Task: estimate the HSE06@PBE result for orthorhombic MgCd₂Zn₃O₆ [C222] (+0.5% biaxial strain parallel to (010)).
Answer: calculated band gap 2.0 eV

Task: estimate the HSE06@PBE result for hexagonal yttrium monoaluminate (YAlO₃) [P6₃/mmc] (constrained to the InAlO₃ lattice).
Answer: calculated band gap 5.9 eV

Q: What does revPBE give for tetragonal indium(II) telluride [I4/mcm] (at 8 GPa)?
A: The calculated band gap is 0.0 eV.
Measurements on InTe (I4/mcm) at ambient pressure find a band gap of 0.22 eV (polycrystal, optical absorption).

Q: What does GLLB-SC give for rhombohedral PbSnCl₄ [R-3m]?
A: The calculated band gap is 5.1 eV.

Q: What does GGA-PBE give for hexagonal Ge₃Hf₃N₈ [P-6]?
A: The calculated band gap is 1.5 eV.

Task: estimate the DFT-LDA result for Mo2S3Se [P21/m].
Answer: calculated band gap 0.6 eV
As measured, Mo2S3Se (alloy, P63/mmc) has an optical gap of 1.79 eV (1 layer, photoluminescence).

Q: What does HSE06@PBE give for HfZr3O8 [C222] (+3% biaxial strain in the (100) plane)?
A: The calculated band gap is 6.0 eV.

Task: estimate the PBE+D3(BJ) result for SnSSe [P63mc].
Answer: calculated band gap 0.0 eV
Experimentally, SnSSe (alloy, P-3m1) has a band gap of 1.59 eV (nanostructure, diffuse reflectance).

Q: What does GGA-PBE give for Zn2SSe [P3m1] (P3m1 order with 25% unlike pairs)?
A: The calculated band gap is 1.3 eV.

Q: What does GW (G₀W₀@PBE) give for trigonal lanthanum yttriate (LaYO₃) [P3m1]?
A: The calculated band gap is 5.9 eV.

Task: estimate the r²SCAN result for tetragonal TiTaNbC₃ [I4mm] (+1.6% biaxial strain parallel to (001), zero out-of-plane strain).
Answer: calculated band gap 0.0 eV

Q: What does GW (G₀W₀@PBEsol) give for orthorhombic SiGe [Pmma]?
A: The calculated band gap is 0.8 eV.
As measured, Si0.5Ge0.5 (alloy, amorphous) has an optical gap of 1.43 eV (film, hydrogenated a-Si,Ge:H, about 50 at.% Ge, magnetron sputtered, Tauc plot).

Task: estimate the GGA-PBEsol result for Hf2CN [R-3m] (+1% biaxial strain in the (0001) plane, other dimensions held).
Answer: calculated band gap 0.0 eV

Q: What does r²SCAN give for hexagonal ZnIn₂SiO₆ [P-6m2]?
A: The calculated band gap is 0.0 eV.

Q: What does GGA-PBEsol give for VPbS2 [P63/mmc] (-3% biaxial strain in the (11-20) plane, other dimensions held)?
A: The calculated band gap is 0.0 eV.

Q: What does r²SCAN give for WSiAs [P4/nmm]?
A: The calculated band gap is 0.0 eV.

Task: estimate the WC result for monoclinic Au₃Bi₂Sn [C2/m].
Answer: calculated band gap 0.0 eV

Q: What does HSE06@PBE give for trigonal WMoTe₄ [P-3m1] (+1.5% biaxial strain parallel to (0001))?
A: The calculated band gap is 1.0 eV.

Task: estimate the HSE result for monoclinic Sc₂Cl₃Br₃ [Pm].
Answer: calculated band gap 3.7 eV

Q: What does r²SCAN give for tetragonal Sr₂CdSn₃O₉ [P4/mmm] (at 4.5 GPa)?
A: The calculated band gap is 1.9 eV.

Task: estimate the PBE0@PBE result for hexagonal MoSSe [P-6m2] (+1% [0001] uniaxial strain).
Answer: calculated band gap 1.9 eV
In the lab, MoSSe (P3m1) shows an optical gap of 1.68 eV (film, 1 layer, photoluminescence).

Task: estimate the GGA-PBEsol result for monoclinic HfZr₂TiO₈ [P2].
Answer: calculated band gap 3.0 eV

Q: What does PBE+rVV10L give for orthorhombic Ru₃Co [Imm2] (-3% [010] uniaxial strain)?
A: The calculated band gap is 0.0 eV.

Q: What does HSE06@PBE give for orthorhombic Pb₂BiNbO₆ [Amm2] (-1% biaxial strain parallel to (010))?
A: The calculated band gap is 2.7 eV.